First-principles data

## trigonal CaHg2Bi2 (P-3m1)
PBEsol results
volume: 29.8 Å³ per atom

## post-perovskite calcium iridate, at 12 GPa
optB88-vdW results
remark: doubtful
volume: 10.8 Å³ per atom
observed: CaIrO3 (Cmcm) at ambient pressure: volume = 11.31 Å³/atom (205 K, diffraction)

## cubic Mg2LiGe (F-43m)
PBEsol results
volume: 18.5 Å³ per atom

## orthorhombic CrB4 (chromium tetraboride) (Immm), +1% biaxial strain in the (010) plane
PBEsol results
volume: 7.4 Å³ per atom
observed: unstrained CrB4 (Immm): volume = 7.48 Å³/atom (293 K, diffraction)

## rhombohedral GaNbC2 (R3m)
PBE results
volume: 13.8 Å³ per atom

## monoclinic Cs4CdCo3F12 (C2)
PBE+U results
volume: 17.9 Å³ per atom

## orthorhombic ZrNb (Cmmm)
LDA results
volume: 19.0 Å³ per atom

## rhombohedral PtNiTe2 (R3m), +1.5% biaxial strain in the (0001) plane
optB88-vdW results
volume: 22.4 Å³ per atom